Computed values

Q: What does r2SCANh give for AgAlS₂ (Aem2)?
A: The calculated E_gap is 1.82 eV.
Experiment gives AgAlS2 (I-42d) a band gap of 3.13 eV (single crystal, room-temperature gap).

Q: What does LAK give for Co3CuAl4 (P2/m)?
A: The calculated E_gap is 0.00 eV.